First-principles data

cristobalite-type germanium oxide [P4$_{1}$2$_{1}$2], Rh$_{Ge}$ defect, substituted fraction x = 1/8 by DFT-HSE06 (remark: doubtful) -> calculated widest gap near the Fermi level 2.377 eV; vs measured: undoped GeO2 (rutile, P42/mnm): band gap = 4.68 eV
monoclinic Al$_{4}$As$_{3}$Sb [Cm], In$_{Al}$ defect (site 3 of 6), substituted fraction x = 1/24 by AM05 -> calculated widest gap near the Fermi level 1.005 eV, calculated gap between filled and empty levels 1.005 eV
Ti3SiO8 [Cm], V substituting for Ti (5-fold site), 1 in 9 by DFT-HSE06 -> calculated widest gap near the Fermi level 3.256 eV, calculated gap between filled and empty levels 3.256 eV, net spin moment of the cell 1 μB
tetragonal dilithium oxide (Li$_{2}$O) [P4$_{2}$/mnm], P$_{O}$ defect, substituted fraction x = 1/8 by DFT-PBEsol (remark: doubtful: the moment doesn't fit the electron count, so bands are partly filled on this k-mesh) -> calculated widest gap near the Fermi level 1.389 eV, calculated gap between filled and empty levels 0.000 eV; vs measured: undoped Li2O (Fm-3m): band gap = 8.0 eV